DFT results

When ZrMo6S8 (#2) is calculated with DFT-r2SCAN, the incompressibility is 92 GPa.

As measured, HgS (phase not stated) has a bulk modulus of 68.6 GPa. We ran r²SCAN+rVV10 on mercury sulfide (HgS) (#15) and found that its incompressibility is 27 GPa.

When PbMg4GeV2O12 (#122) is calculated with DFT-r2SCAN, the incompressibility is 123 GPa.

When AlSnGeSb (#160) is calculated with r²SCAN+rVV10, the incompressibility is 57 GPa.

We ran DFT-r2SCAN on silicon phosphide (SiP) (#84) and found that its incompressibility is 35 GPa.

When Mg2Rh3Al5 (#166) is calculated with DFT-r2SCAN, the incompressibility is 140 GPa.

When BaPTe3 (#14) is calculated with DFT-r2SCAN, the incompressibility is 23 GPa.

We ran DFT-r2SCAN on TiIrBi (#216) and found that its incompressibility is 151 GPa.

Experimentally, Zr (P63/mmc) has a bulk modulus of 95.3 GPa (polycrystal, ultrasonic interferometry). We ran r²SCAN+D4 on zirconium (Zr) (#166) and found that its incompressibility is 91 GPa.

When MoRuP8 (#163) (spin-restricted) is calculated with DFT-r2SCAN, the incompressibility is 153 GPa.

When Y3InBi4 (Pm-3m) is calculated with DFT-r2SCAN, the incompressibility is 55 GPa.

When UMnC2 (#129) is calculated with DFT-r2SCAN, the incompressibility is 142 GPa.

When MgRu2O6 (#136) is calculated with DFT-r2SCAN, the incompressibility is 203 GPa.

We ran r²SCAN+U on TlY2Cu3O6 (C2/m) and found that its incompressibility is 119 GPa.

We ran r²SCAN+D4 on GeO(SeO3) (#62) and found that its incompressibility is 118 GPa.

Experimentally, VO2 (monoclinic M1, P21/c) has a bulk modulus of 194 GPa (single crystal, 300 K, single-crystal XRD equation of state). When vanadium dioxide (VO2) (#60) is calculated with DFT-r2SCAN, the incompressibility is 202 GPa.

When Pb3Sb4O9 (R3c) is calculated with DFT-r2SCAN, the incompressibility is 25 GPa.

We ran DFT-r2SCAN on Mo2O5Cl2 (#36) and found that its incompressibility is 14 GPa.

We ran r²SCAN+U on LaTiRuO6 (#182) and found that its incompressibility is 150 GPa.

We ran r²SCAN+rVV10 on SnTaTe2 (#187) and found that its incompressibility is 54 GPa.

When Ca3Cu2O5 (#71) is calculated with r²SCAN+U, the incompressibility is 128 GPa.

We ran r²SCAN+rVV10 on CsRu(CN)3 (#160) and found that its incompressibility is 87 GPa.

When V2CP MAX phase (P63/mmc) is calculated with DFT-PBEsol, the incompressibility is 246 GPa.

When BaZrTe3 (#62) is calculated with r²SCAN+rVV10, the incompressibility is 46 GPa.

Measurements on Al2SiO5 (sillimanite, Pnma) find a bulk modulus of 170.8 GPa (single crystal, 298 K, adiabatic). We ran DFT-PBEsol on Al2SiO5 (#141) and found that its incompressibility is 211 GPa.

When VP2O7 (#43) is calculated with r²SCAN+U, the incompressibility is 50 GPa.

We ran r²SCAN+rVV10 on TlNbI6 (#146) and found that its incompressibility is 12 GPa.

In experiments on Ta5N6 (P63/mcm), the bulk modulus is 287 GPa (powder, synchrotron XRD in a diamond anvil cell to 41 GPa). When Ta5N6 (#193) is calculated with DFT-r2SCAN, the incompressibility is 309 GPa.

When YCr(BO3)2 (R-3) is calculated with r²SCAN+U, the incompressibility is 177 GPa.

When SmHgW2O8 (P-1) is calculated with DFT-r2SCAN, the incompressibility is 44 GPa.

When K2ZnMo2O8 (P-4) is calculated with r²SCAN+rVV10, the incompressibility is 21 GPa.

When ordered Ta0.75Nb0.25Te2 (#164) is calculated with r²SCAN+D4, the incompressibility is 31 GPa.